compound  symmetry  observed  method  remark  volume per atom [Å³/atom]
Cl2 Cr1 I1  Cmcm  -  DFT-LDA  not the ground state  25.4
Ag1 Au3  P6̄m2  -  r²SCAN  -  17.6
As1 Ba1 Ca1 Cd1 P1  Cmc2₁  -  PET-MAD-S 1.6 (machine-learned potential)  -  27.5
Al1 As1 B2 P2  I4̄m2  -  GGA-PBEsol  -  15.0
Cu₂O₃ (copper(III) oxide)  Fdd2  -  r2SCAN+rVV10  -  9.6
Cd2 Mg1 S1 Te2  Immm  -  PET-OMat-S (machine-learned potential)  -  25.6
As1 Mo1 Ni1  P6̄2m  -  GGA-PBEsol  -  13.2
Al4 Mn1 Pd3  P4/mmm  -  r²SCAN  doubtful  14.2
PbMgAsO4Cl  C2/c  -  r²SCAN  -  15.9
WMoS3Se  P2/m  -  SevenNet-l3i5+D3(BJ) (machine-learned potential)  -  17.9
In3 La3 Rh2  P6̄2m  -  r²SCAN  -  25.7
MgTe  Fm-3m  MgTe (P63mc): volume 32.42 Å³/atom (diffraction)  LAK  -  27.1